DFT results

| Crystal | Space group | Case | Functional | Result | lab value |
|---|---|---|---|---|---|
| Cs5AuAsP | R-3m | R-3m order with 100% unlike pairs | r2SCAN | electron effective mass 0.44 m0 | - |
| PdCo6Au2In3 | P3m1 | - | r2SCAN | mean density of states in a window of roughly ±0.4 eV centred on EF 0.620 states/eV per atom; spin polarization near the Fermi level -55.34 %; maximum local spin moment 2.134 Bohr magnetons | - |
| Ba2IrHgN | P4/mmm | - | LDA | lowest zone-center optical phonon frequency (negative if imaginary) 16.42 cm-1 | - |
| Ga7N2As3Sb2 | R3m | at 2 GPa | r²SCAN+rVV10 | atomic volume 20.2 Å^3/atom | - |
| α-nitrogen (N) | - | uniaxial strain ε = -3.6% along [110] | TASK | calculated band gap 8.45 eV | N2 (Pa-3): optical gap = 8.5 eV (film, 6 K, VUV absorption) |
| La2BiScSe6 | Fm-3m | at 1 GPa | PBEsol | cell parameter a 10.37 Å; D_calc 5.989 g/cm³; nearest-neighbor distance averaged over all atoms 2.760 Å; mean Bi-site bond distance (CN = 6) 2.671 Å | - |
| Al5Cu3NiPt | P4mm | - | r2SCAN | cell parameter a 2.960 Å; lattice parameter c 14.79 Å; D_calc 7.422 g/cm³; nearest-neighbor distance averaged over all atoms 2.546 Å | - |
| C2HCl5 | P21/c | - | r²SCAN+D3(BJ) | formation energy -0.32 eV atom⁻¹ | - |
| Ru2B3 | P63/mmc | pressurized to 5 GPa | PBEsol | atomic volume 9.1 Å^3/atom | Ru2B3 (P63/mmc) at ambient pressure: volume = 9.36 Å³/atom (diffraction) |
| Ru4MnSi3 | I4/mmm | lattice fixed to that of MnRu4Ge3 | PBEsol | bulk modulus B0 191 GPa | - |
| C15H10O2 | P-1 | pressurized to 1 GPa | rVV10 | calculated band gap 1.56 eV | - |
| Ga3ScN2As2 | Cm | pressurized to 3 GPa | r2SCAN | cell parameter a 12.55 Å; cell length b 3.837 Å; lattice parameter c 6.222 Å; D_calc 5.385 g/cm³; nearest-neighbor distance averaged over all atoms 2.101 Å; mean Sc-site bond distance (CN = 2) 2.075 Å | - |